Computed values

crystal & symmetry & measured & functional & remark & V/N [Å3/atom] \\
\hline
tetragonal Fe2Ni & I4/mmm & - & PBE & - & 11.4 \\
zincblende cadmium sulfide & F-43m & volume = 24.81 Å³/atom (diffraction) & Stillinger-Weber (force field) & - & 24.8 \\
orthorhombic SnS (tin monosulfide) & Pnma & volume = 24.19 Å³/atom (diffraction) & CHGNet 0.3.0 (machine-learned potential) & doubtful: it relaxed to a cell whose proportions differ from the given one's by over 8% & 25.7 \\
triclinic Hf2ZrSnO8 & P1 & - & PBEsol & - & 11.6 \\
tetragonal Na2BrF & P4/mmm & - & PET-MAD-S 1.6 (machine-learned potential) & - & 20.5 \\
monoclinic Ge3Sn4Si & Cm & - & SevenNet-l3i5 (machine-learned potential) & - & 28.7 \\
GdH3O3 & P63/m & volume = 9.00 Å³/atom (diffraction) & CHGNet 0.3.0 (machine-learned potential) & - & 9.3 \\
orthorhombic HfSnSiGeO8 & Cmm2 & - & MACE-MPA-0 (machine-learned potential) & - & 10.6 \\
tetragonal Pb2TeS & P4/mmm & - & PBEsol & - & 30.4 \\
monoclinic ScIn2Ga3N6 & Cm & - & PBE & - & 13.6 \\
cubic TaW3 & Fm-3m & - & rSCAN & - & 16.3 \\
yttrium hafnate pyrochlore & - & - & SevenNet-l3i5 (machine-learned potential) & - & 13.2 \\
monoclinic In5GaAs2PSb3 & Pm & - & PBEsol & - & 29.9 \\
alpha-LiSiNO & - & - & r²SCAN & - & 9.8 \\
NbAsP & C2/m & - & MACE-MPA-0 (machine-learned potential) & - & 17.1 \\
tetragonal PbCaZr2O6 & I-42m & - & r²SCAN & - & 13.6 \\
monoclinic LaScTa2O8 & C2 & - & MACE-MPA-0 (machine-learned potential) & - & 12.8 \\
BiScSb2Se2Te4 & Pm & - & PBE & - & 33.4 \\
L12 MgAg3 & Pm-3m & volume = 17.34 Å³/atom (diffraction) & EAM (force field) & - & 18.2 \\
tetragonal CaSn3Se2S2 & P4/mmm & - & MACE-MPA-0+D3(BJ) (machine-learned potential) & - & 25.3 \\
WMoS4 & Pmma & - & PET-OMat-S+D3(BJ) (machine-learned potential) & - & 17.6 \\
tetragonal In5PAs4 & I-4 & - & PET-OMat-S (machine-learned potential) & - & 29.0 \\
triclinic Si3GeS4Se4 & P1 & - & PET-OMAD-S+D3(BJ) (machine-learned potential) & - & 22.1 \\
cubic NbO (niobium monoxide) & Pm-3m & volume = 12.44 Å³/atom (diffraction) & MACE-MPA-0 (machine-learned potential) & - & 12.8 \\